Calculated properties

At the optB88-vdW level, L12 Pd3Ti (+2.4% biaxial (111) strain at constant perpendicular cell length) (remark: doubtful: the average over energy may be far from the value at the Fermi level itself, and can even change the other way) shows an electronic density of states near the Fermi level (within about 0.2 eV) of 0.711 states/eV per atom and an average vF of 1.934 10⁵ m/s. According to optB88-vdW, CuIr [Pm-3m, #221] has a V/N of 13.4 Å3/atom. At the DFT (LDA) level, PdS [P63/mmc] (+2% biaxial strain in the (0001) plane, other dimensions held) (remark: without LO-TO splitting) shows a highest Γ-point phonon frequency of 217 cm⁻¹. As measured, unstrained PdS (tetragonal PdS, P42/m) has a highest zone-centre phonon of 400.1 cm⁻¹ (ceramic, 10 K, Raman scattering). According to DFT (r2SCAN), Bi2Ag2NaRb3 [Pm, #6] has a V/N of 37.0 Å3/atom. According to SCAN+rVV10, In2PtPdZr2Mg2 [P-4m2, #115] has an electronic density of states near the Fermi level (within about 0.2 eV) of 0.328 states/eV per atom. According to PET-OMat-S (machine-learned potential), Sn2BiAuCu [P3m1, #156] has a bulk modulus K of 55 GPa. At the optB88-vdW level, 2H-TaSe2 [P63/mmc, #194] (uniaxial strain ∥ [11-20]: -3%, transverse dimensions constant) shows a computed band gap of 0.00 eV. Experiment gives unstrained TaSe2 (P63/mmc) a band gap of 0 eV (a metal, no gap). At the DFT (r2SCAN) level, a nanosheet of SnS2 (biaxially strained in plane by +1.2%) shows an average nearest-neighbor distance ⟨dNN⟩ of 2.587 Å, a thickness between the outermost atoms of 2.895 Å, a distance from tin to the closest atom in its first coordination shell of 2.587 Å and a maximum first-shell bond length around tin of 2.587 Å. At the DFT-PBEsol level, ZnPb2SeTe2 [I4/mmm, #139] shows an electronic density of states near the Fermi level (within about 0.2 eV) of 0.155 states/eV per atom. At the GAM level, Al3GaInSb5 [Cm, #8] (remark: doubtful: the gap is so narrow that the bands may be inverted) shows a direction-averaged hole mass mh (harmonic mean) of 0.057 m_0. At the MACE-MPA-0 (machine-learned potential) level, MgTe [F-43m] shows a polycrystalline P-wave velocity of 3.736 km s⁻¹, a speed of sound (shear waves, polycrystal) of 1.772 km s⁻¹ and a θD from elastic constants of 183.0 K. At the DFT (r2SCAN) level, 2H-ScCuO2 [P63/mmc] (-0.75% uniaxial strain along [0001]) (remark: doubtful) shows a direction-averaged hole mass mh (harmonic mean) of 5.277 m_0. At the PBE0 level, SnZnO3 [R-3c, #167] shows a computed band gap of 3.85 eV. When SnZnO3 (R-3) is measured, the optical gap is 3.7 eV (at an unstated temperature, by optical absorption). According to r²SCAN+D3(BJ), Zr2HfS3Se3 [Cm, #8] (biaxially strained by +1.6% in the (001) plane) has a computed lowest direct band-gap energy E_dir of 1.202 eV. At the DFT (r2SCAN) level, Ni2FeS4 [C2/m, #12] (fixed FeV2S4 cell) (remark: doubtful) shows a polycrystalline P-wave velocity of 5.399 km s⁻¹, a speed of sound (shear waves, polycrystal) of 2.955 km s⁻¹ and a θD from elastic constants of 393.0 K. At the DFT-PBEsol level, Cd2PtPd2Se8 [C2/m, #12] shows a computed band gap of 0.00 eV.